[PBE] AgInSn [Amm2, orthorhombic] (remark: doubtful: it includes the strain energy of another functional's geometry): formation energy = 0.06 eV/atom
[PBEsol] BTaO4 [I41/amd]: theoretical band gap = 3.59 eV
[CHGNet 0.3.0+D3(BJ) (machine-learned potential)] YSc2InN4 (100) [I-4m2, tetragonal], 9.3 Å thick film: surface energy = 0.88 J/m2
[PBE+D4] 4H-GaSe, two-dimensional crystal, 2-layer: theoretical smallest direct gap = 1.594 eV [experiment: GaSe (P63mc): band gap = 2.3 eV (film, 3 layers, 77 K, scanning tunnelling spectroscopy)]
[PBEsol] MgCd2ZnS4 (010) [Cm, monoclinic], 10.0 Å thick film: electron affinity = 3.97 eV
[r2SCAN] Ta3Ge5Si (001) [C2, monoclinic], 13.5 Å thick film: work function = 4.55 eV
[Stillinger-Weber (force field)] Cd2TeS [P-4m2]: volume = 29.1 Å³/atom
[PBE+D3] Li2Zn2PAs [R3m, rhombohedral], sulfur-on-phosphorus substitution (S_P), in-plane biaxial strain of +1.2%, (0001) orientation (pseudocubic {111}), 1-in-4 substitution (remark: doubtful: it includes the strain energy of another functional's geometry): substitution energy = 0.07 eV
[PET-OMAD-S (machine-learned potential)] ordered Sn0.25Ge0.125Si0.625 [Cm, monoclinic]: formation energy = 0.11 eV/atom
[r2SCAN] RbKBa5Sr [Amm2, orthorhombic]: mean distance from Sr to its 12 nearest neighbours = 4.598 Å
[PET-OMat-S+D3(BJ) (machine-learned potential)] Ga4TeSe2S [P3m1, trigonal]: elastic constant C44 = 10.12 GPa
[MACE-MPA-0 (machine-learned potential)] TiGe2O6 [C222, orthorhombic] (remark: doubtful: the cell and its end members may not have kept one structure): energy of mixing from TiO2 and GeO2 in the P6222 structure = -21.99 meV/atom
[PBEsol] RuCoNiAl (110) [F-43m, cubic], 8.1 Å thick film: density of states within about 0.2 eV of the Fermi level = 1.262 states/eV per atom, spin polarisation near the Fermi level = -20.28 %, largest spin moment on one atom = 1.561 μB
[PBEsol] L12 TaCo3 [Pm-3m, cubic], neutral cobalt antisite on the tantalum site (Co_Ta), 32-atom simulation cell: mean outward shift of the defect site's first shell of neighbours = -0.068 Å, largest shift of a host atom = 0.068 Å
[PBEsol] Mg3TeSe2 [Cmc21, orthorhombic]: density = 3.499 g/cm³, mean distance to the nearest neighbour = 2.608 Å, lattice constant a = 13.01 Å, lattice constant b = 7.492 Å, lattice constant c = 6.979 Å, mean distance from Te to its 4 nearest neighbours = 2.783 Å
[r2SCAN] NbMo3Co8 [P-4m2]: density of states within about 0.4 eV of the Fermi level = 1.050 states/eV per atom, spin polarisation near the Fermi level = -23.76 %, largest spin moment on one atom = 1.884 μB
[PBE+rVV10L] SnGeSe4 [P-3m1] (remark: doubtful): density of states within about 0.4 eV of the Fermi level = 0.249 states/eV per atom
[PBE] CrSiTeS2, two-dimensional crystal (remark: not the ground state): mean distance to the nearest neighbour = 2.295 Å, height between the outermost atoms = 3.824 Å, lattice constant a = 6.168 Å, lattice constant b = 10.82 Å, mean distance from Te to its 3 nearest neighbours = 2.693 Å, mean distance from S to its 3 nearest neighbours = 2.371 Å
[HSE06] SbInSe2Te, two-dimensional crystal (remark: doubtful): electron affinity = 3.89 eV
[PET-OMat-S (machine-learned potential)] α-Ta2C: formation energy = -0.63 eV/atom [experiment: formation enthalpy = -51 kcal/mol (298 K)]
[WC] AlBN2 [P3m1, trigonal], zinc-on-aluminum substitution (Zn_Al), 1 out of 9 (remark: doubtful: the moment doesn't fit the electron count, so bands are partly filled on this k-mesh): theoretical widest gap near the Fermi level = 3.623 eV, theoretical gap between filled and empty levels = 0.000 eV
[LDA (VWN)] Sc4AlInN6 [C2/m, monoclinic], oxygen-on-nitrogen substitution (O_N) (next to 2 Al, 1 In and 3 Sc), doped with 8.33% oxygen: theoretical widest gap near the Fermi level = 0.949 eV, theoretical gap between filled and empty levels = 0.000 eV
[PBE] ReWS3Se [P3m1, trigonal]: magnetic moment = 0.00 μB/atom
[rev-vdW-DF2] 2H graphite (C): lattice constant a = 2.466 Å, lattice constant c = 6.608 Å, density = 2.293 g/cm³, mean distance to the nearest neighbour = 1.424 Å, mean spacing of the layers = 3.304 Å [experiment: a = 2.456, c = 6.706 Å (graphite), density = 2.25 g/cm³ (graphite, fibre)]